C₆H₁₁F₆N₂P (P2₁/c), at 2 GPa
functional: rVV10
V/N: 8.4 A^3/atom
observed: C6H11F6N2P (P21/c) at ambient pressure: volume 9.88 Å³/atom (173 K, diffraction)

Mo₂CoPtAl₈ (R3), -3% biaxial strain in the (10-10) plane
functional: EAM (force field)
V/N: 15.4 A^3/atom

MoSeTe (P-3m1)
functional: rev-vdW-DF2
V/N: 22.8 A^3/atom

Ga₄AlN₂As₃ (R3m)
functional: PBEsol
V/N: 17.6 A^3/atom

YPd₄Cu₂Si (R3̄m), -1.5% biaxial strain in the (0001) plane
functional: r2SCAN
V/N: 15.1 A^3/atom

KBaHgSb (P4̄3m)
functional: r2SCAN
V/N: 36.5 A^3/atom

VPSe (Immm)
functional: PET-OMat-S (machine-learned potential)
V/N: 15.3 A^3/atom

A15 V3Ge (Pm-3n), +1% uniaxial strain along [110]
functional: PBEsol
V/N: 13.0 A^3/atom
observed: unstrained V3Ge (Pm-3n): volume 13.61 Å³/atom (diffraction)

Ba2SbTaO6 (R-3), at 6 GPa
functional: r2SCAN
V/N: 14.7 A^3/atom

Mn₃AlB₄ (Pmmm), -2% biaxial strain in the (001) plane
functional: r2SCAN+rVV10
remark: doubtful
V/N: 8.6 A^3/atom

Cu₃S₂Se (P4̄m2)
functional: PBEsol
V/N: 17.9 A^3/atom

Pb₂CdSnS₄ (R3̄m)
functional: HSE06
V/N: 24.4 A^3/atom